Task: estimate the r2SCAN result for tetragonal IrRhTaZn in I-4m2 (+1.5% uniaxial strain along [001]) (remark: without LO-TO splitting).
Answer: ω_max(Γ) 203 cm⁻¹

Q: What does MN12-SX give for cubic Ge2In2S7 in Fd-3m?
A: The computed bandgap energy is 0.00 eV.

As measured, unstrained S2W (P63/mmc) has a highest zone-centre phonon of 438.3 cm⁻¹ (powder, 300 K, infrared reflectance).
Q: What does rVV10 give for rhombohedral S2W (-2.4% uniaxial strain along [1-100], other dimensions held) (remark: without LO-TO splitting)?
A: The ω_max(Γ) is 418 cm⁻¹.

Q: What does PET-MAD-S 1.6 (machine-learned potential) give for tetragonal Ge5Sn3 in P-4m2 (-0.75% biaxial strain in the (110) plane) (remark: without LO-TO splitting)?
A: The ω_max(Γ) is 253 cm⁻¹.

Experiment gives GeO4Zn2 (R-3) a band gap of 4.68 eV.
Q: What does AM05+U give for tetragonal GeO4Zn2 in I-42m?
A: The computed smallest direct gap is 2.761 eV.

Q: What does PBEsol give for tetragonal GaN2Y in P-4m2?
A: The directionally averaged hole effective mass (harmonic mean) is 1.371 m_e, the Hill-averaged shear modulus G_H is 32.55 GPa, the polycrystalline Young's modulus (Hill) is 90.53 GPa, the C11 is 226.3 GPa and the C12 is 68.63 GPa.

Q: What does r2SCAN give for Mn4ZnAl in Cmmm?
A: The N(E) within ~0.2 eV of E_F is 0.835 states/eV per atom.

Q: What does PET-OMat-S (machine-learned potential) give for hexagonal Ge2SiTa3Ti3 in P-62m?
A: The C44 is 106.3 GPa, the Poisson's ratio from the Hill-averaged bulk and shear moduli is 0.276, the longitudinal acoustic velocity (polycrystalline average) is 5.417 km s⁻¹, the transverse sound velocity v_t of the polycrystalline aggregate is 3.015 km s⁻¹ and the Debye characteristic temperature from elastic data is 394.8 K.

Task: estimate the PBEsol result for rhombohedral Al4As4InSb in R3m.
Answer: formation energy per atom -0.31 eV per atom

Q: What does PBEsol give for tetragonal Ba4Se3Te in I4/mmm?
A: The formation energy per atom is -1.98 eV per atom.

Q: What does rSCAN give for tetragonal BeMgSe2 in I-42d?
A: The computed bandgap energy is 3.24 eV.

Task: estimate the PBEsol result for ScMoN3 in Cmcm.
Answer: directionally averaged hole effective mass (harmonic mean) 0.527 m_e, Hill-averaged shear modulus G_H 67.97 GPa, polycrystalline Young's modulus (Hill) 179.7 GPa, Poisson's ratio from the Hill-averaged bulk and shear moduli 0.322 and longitudinal acoustic velocity (polycrystalline average) 7.104 km s⁻¹

Q: What does PBEsol+SOC give for hexagonal AgHfSi in P-6m2?
A: The N(E) within ~0.2 eV of E_F is 0.504 states/eV per atom and the average Fermi velocity is 2.925 10⁵ m/s.

Q: What does TM give for orthorhombic BeHg3S2Se2 in Fmm2 (-2% biaxial strain in the (001) plane)?
A: The strain energy is 3.193 meV atom⁻¹ and the average in-plane stress (tensile positive) is -1.087 GPa.

Task: estimate the SevenNet-0 (machine-learned potential) result for tetragonal AsLa2S in P4/mmm.
Answer: formation energy per atom -1.90 eV per atom

Q: What does PBEsol give for AlTaO4 in C2/m?
A: The min. optical phonon freq. at Γ (imag. as negative) is 93.21 cm⁻¹, the average high-frequency dielectric constant is 3.912 and the directionally averaged long-wavelength refractive index is 1.978.

Task: estimate the LDA result for rhombohedral AuCa2Co3 in R-3m (+1% biaxial strain in the (10-10) plane).
Answer: N(E) within ~0.2 eV of E_F 0.884 states/eV per atom, spin polarization ratio near the Fermi energy -60.57 % and highest spin moment of any atom 1.377 μ_B

Q: What does PBEsol give for monoclinic GeLi2SSe3Sn in Cm (+0.8% biaxial strain in the (100) plane)?
A: The mean atomic volume is 22.9 Å³/atom.

Task: estimate the r²SCAN+rVV10 result for orthorhombic AlAu2BaGe in F222.
Answer: mean atomic volume 22.7 Å³/atom

Q: What does sX-LDA give for monoclinic InSbSeTe2 in P21/m (remark: doubtful: the gap is so narrow that the bands may be crossed or inverted)?
A: The computed bandgap energy is 0.13 eV.

When Ba2O4Si (Pnma) is measured, the volume is 15.84 Å³/atom (diffraction).
Q: What does PBE0+SOC give for orthorhombic Ba2O4Si in Fddd?
A: The mean atomic volume is 17.5 Å³/atom.

In the lab, SrO (Fm-3m) shows a band gap of 6.0 eV.
Q: What does PBEsol give for rock-salt SrO in Fm-3m?
A: The computed bandgap energy is 3.20 eV.

Q: What does PBEsol give for tetragonal MgP2Pb in I-42d?
A: The formation energy per atom is -0.07 eV per atom.

Task: estimate the r²SCAN+D3(BJ) result for trigonal Pt3S2Se4 in P-3m1.
Answer: formation energy per atom -0.46 eV per atom